With DFT-HSE06, we obtain for trigonal TlInTeO6 (#150) a calculated least direct gap of 1.96 eV and a calculated band gap with spin-orbit coupling of 1.96 eV. With DFT-HSE06, we obtain for tetragonal Bi2P3N7 (#113) a calculated least direct gap of 3.52 eV and a calculated band gap with spin-orbit coupling of 2.51 eV. With DFT-HSE06, we obtain for monoclinic Li3Sr5Ag2Te5F5 (#13) a calculated least direct gap of 3.01 eV, a calculated band gap with spin-orbit coupling of 2.78 eV, a density of 5.21 g/cm³ and an energy above competing phases of 24 meV/atom. With DFT-HSE06, we obtain for hexagonal Al2C (#194) a calculated least direct gap of 1.16 eV. Calculations on Li2WO4·H2O (Cc) with DFT-HSE06 yield a calculated least direct gap of 6.80 eV and a calculated band gap with spin-orbit coupling of 6.71 eV. Calculations on monoclinic SnSe5 (#12) with DFT-HSE06 yield a calculated least direct gap of 1.30 eV and a calculated band gap with spin-orbit coupling of 0.77 eV. Calculations on monoclinic Be2Sc2Al4O11 (#15) with DFT-r2SCAN yield a calculated least direct gap of 5.26 eV. Calculations on monoclinic NaSiSe2 (#12) with DFT-HSE06 yield a calculated least direct gap of 3.37 eV and a calculated band gap with spin-orbit coupling of 3.11 eV. Calculations on orthorhombic Al2N3H3 (#36) with DFT-HSE06 yield a calculated least direct gap of 4.92 eV. With DFT-HSE06, we obtain for orthorhombic LiReO4 (#63) a calculated least direct gap of 5.54 eV. With DFT-HSE06, we obtain for trigonal Ge6AsN7 (#159) a calculated least direct gap of 2.77 eV, a calculated band gap with spin-orbit coupling of 2.74 eV, a density of 5.53 g/cm³ and an energy above competing phases of 121 meV/atom. Calculations on CaNi4O8 (R-3m) with r²SCAN+U+rVV10 yield a calculated least direct gap of 0.59 eV. With r²SCANh, we obtain for trigonal CuScS2 (#156) a calculated least direct gap of 2.47 eV and a density of 3.94 g/cm³. When it is measured, the smallest direct gap is 2.3 eV (optical absorption). With DFT-HSE06, we obtain for monoclinic ScSbO4 (#14) a calculated least direct gap of 4.14 eV and a calculated band gap with spin-orbit coupling of 4.15 eV. With DFT-HSE06, we obtain for CaBiZnVO6 (P21/m) a calculated least direct gap of 4.43 eV. With DFT-HSE06, we obtain for tetragonal NaLa4GaS8 (#82) a calculated least direct gap of 1.67 eV. Calculations on orthorhombic BaTb2O4 (#63) with DFT-HSE06 (remark: 4f levels left out) yield a calculated least direct gap of 4.33 eV. With DFT-HSE06, we obtain for triclinic Mg8Hg2AlMoTe12 (#1) a calculated least direct gap of 0.94 eV. Calculations on monoclinic K2Zn2ZrS5 (#12) with DFT-HSE06 yield a calculated least direct gap of 1.53 eV and a calculated band gap with spin-orbit coupling of 1.49 eV. With DFT-r2SCAN, we obtain for γ-Ca2SiO4 a calculated least direct gap of 4.93 eV. With DFT-HSE06, we obtain for monoclinic SrCaSiO4 (#14) a calculated least direct gap of 6.42 eV. Calculations on orthorhombic Ni4TiO6 (#70) with r²SCAN+U yield a calculated least direct gap of 2.88 eV. Calculations on Pm2Ti2O7 (Fd-3m) with DFT-HSE06 (remark: 4f levels left out) yield a calculated least direct gap of 4.48 eV and a calculated band gap with spin-orbit coupling of 4.47 eV. Calculations on cubic Zn3MoN4 (#215) with DFT-HSE06 yield a calculated least direct gap of 3.18 eV and a density of 5.96 g/cm³.